DFT results

Zn2P2S6 [C2/m, No. 12] by r2SCANh -> magnetic moment per atom 0.00 Bohr magnetons per atom
Zr2Nb5Ga [P4/mmm] by PBE -> formation enthalpy -0.13 eV atom⁻¹
GaOF [Pmmn, No. 59] by r2SCAN+rVV10 -> volume per atom 10.6 A^3/atom
Y3Ni [Pnma, No. 62] by PBE -> modulus of rigidity (G) 19 GPa, modulus of elasticity in tension 51 GPa
Cu2CdHfTe4 [P-42m] by r2SCAN+rVV10 -> crystallographic density Dx 6.61 g cm⁻³, decomposition energy (negative if stable) 50 meV per atom, cohesive energy (E_coh) 3.78 eV atom⁻¹
antifluorite Na2S by PBE -> volume per atom 23.6 A^3/atom [measured: volume = 23.39 Å³/atom (diffraction)]
CoCrAsO6 [P42nm, No. 102] by PBE -> magnetic moment per atom 0.22 Bohr magnetons per atom
BaSrCd(CN)6 [P1, No. 1] by r2SCAN -> calculated direct band gap 5.14 eV
Cs2PtI2Cl4 [I4/mmm, No. 139] by r2SCAN+rVV10 -> crystallographic density Dx 4.95 g cm⁻³, decomposition energy (negative if stable) 30 meV per atom, cohesive energy (E_coh) 3.11 eV atom⁻¹
Cs4Fe5O10 [C2] by r2SCAN+U -> magnetic moment per atom 0.00 Bohr magnetons per atom
HfOsIr [Pnma, No. 62] by r2SCAN -> formation enthalpy -0.53 eV atom⁻¹
Nb2CP MAX phase by r2SCAN -> formation enthalpy -0.89 eV atom⁻¹